When Na3Ca3AsSb2 (space group No. 189) is calculated with MS1, the hole mass (harmonic mean over directions) is 0.323 m_e. When MnGaSi (space group No. 139) ((001) plane strained biaxially by +1%) is calculated with HSE06, the volume is 13.3 Å³/atom. We ran r²SCAN on ZrPd2Mg (space group P63/mmc) and found that its density of states within about 0.2 eV of the Fermi level is 0.604 states/eV per atom. We ran rev-vdW-DF2 on RbCdAsBr3Cl3 (space group No. 1) and found that its electron effective mass is 1.15 m_e. We ran PBEsol on trigonal BaSi2 (space group P-3m1) (+1.5% biaxial strain in the (0001) plane) and found that its resistivity at 300 K is 30.4 μΩ cm. When BaPtSi3 (space group No. 107) is calculated with mBEEF, the formation energy is -0.58 eV/atom. We ran SevenNet-0 (machine-learned potential) on AuAlSeS (space group No. 3) and found that its volume is 21.0 Å³/atom. When Au10ZnAg (space group No. 12) is calculated with PBEsol, the bulk modulus is 165 GPa. When BaSr3Al8 (space group No. 156) is calculated with rev-vdW-DF2, the density of states within about 0.4 eV of the Fermi level is 0.494 states/eV per atom. We ran AM05 on LuSbO4 (space group No. 13) and found that its volume is 12.5 Å³/atom. In the lab, PdSi (Pnma) shows a = 5.65, b = 3.4, c = 6.15 Å (powder, X-ray diffraction, on the paper's own axes). In the lab, unstrained PdSi (MnP type, Pnma) shows a density of 7.76 g/cm³. We ran r²SCAN on MnP-type palladium monosilicide (space group No. 62) ((001) plane strained biaxially by -2%) and found that its lattice constant a is 5.458 Å, its lattice constant b is 3.385 Å, its lattice constant c is 6.270 Å, its density is 7.713 g/cm³, its mean distance to the nearest neighbour is 2.425 Å and its shortest distance from Si to its first shell of neighbours is 2.425 Å. We ran MACE-MPA-0 (machine-learned potential) on Ca2MgY3Te3Se3 (space group Cm) and found that its transverse speed of sound in a polycrystal is 2.290 km/s and its elastic Debye temperature is 252.9 K. When NiLi (space group No. 221) is calculated with r²SCAN (remark: without LO-TO splitting), the highest zone-center phonon is 447 cm-1. When TaB3 (space group C2/m) is calculated with PET-OMat-S (machine-learned potential), the lowest optical phonon at the zone centre (negative if imaginary) is 154.4 cm⁻¹. When InBN2 (space group No. 115) (uniaxially strained by +3% along [001]) is calculated with DD-RSH-CAM, the calculated smallest direct gap is 1.588 eV. When Mg4PdAg2 (space group No. 166) is calculated with SevenNet-0 (machine-learned potential) (remark: without LO-TO splitting), the highest zone-center phonon is 238 cm-1. We ran HISS on Y2Zr3Zn2 (space group No. 160) and found that its calculated band gap is 0.00 eV. When BaYAgSSe2 (space group Cmcm) is calculated with PBEsol, the electron effective mass is 0.60 m_e. We ran MS-B86bl on Sr2MgZn (space group No. 160) and found that its calculated band gap is 0.00 eV. When W5TiN6 (space group No. 156) is calculated with rMS-RPBEl, the volume is 11.8 Å³/atom. When Hf3Fe2Ni (space group No. 123) (uniaxial [100] strain of +3%, laterally clamped) is calculated with PBEsol (remark: without LO-TO splitting), the highest zone-center phonon is 215 cm-1. When Cs2NaAsF6 (space group No. 225) is calculated with LDA, the volume is 16.2 Å³/atom. We ran PBEsol on TaNbSi2C4 (space group P3m1) (-3% biaxial strain in the (10-10) plane) (remark: without LO-TO splitting) and found that its highest zone-center phonon is 782 cm-1. We ran MS0 on CsBi2F7 (space group Cmmm) (at 5 GPa) and found that its volume is 18.2 Å³/atom. We ran rMS-RPBEl on LaTi2In3 (space group No. 123) (lattice fixed to that of LaSc2In3) and found that its magnetic moment is 0.46 μB/atom. We ran EAM (force field) on Au3Ag4 (space group No. 71) (uniaxially strained by +3.6% along [010]) and found that its lowest optical phonon at the zone centre (negative if imaginary) is 29.98 cm⁻¹. When Cs2RbInF4 (space group No. 10) is calculated with HSE12s (remark: without LO-TO splitting), the highest zone-center phonon is 227 cm-1. When Bi2Se2ICl (space group No. 8) is calculated with rVV10, the electron effective mass is 0.36 m_e. When Pb3SnSe3S (space group Cm) is calculated with r²SCAN+rVV10, the volume is 27.7 Å³/atom. We ran HSE06 on Nb2Fe3Sn2 (space group No. 160) and found that its electron effective mass is 0.33 m_e. When CuScTe2 (space group No. 160) is calculated with r²SCAN, the volume is 30.1 Å³/atom. We ran PBEsol on Ba2SrMgO (space group No. 123) and found that its density of states within about 0.4 eV of the Fermi level is 0.798 states/eV per atom, its shear modulus (Hill average) is 16.48 GPa, its Young's modulus (Hill average) is 41.89 GPa, its highest zone-centre vibration of the computed cell is 210.9 cm⁻¹, its Poisson's ratio (Hill average) is 0.271 and its longitudinal speed of sound in a polycrystal is 3.535 km/s.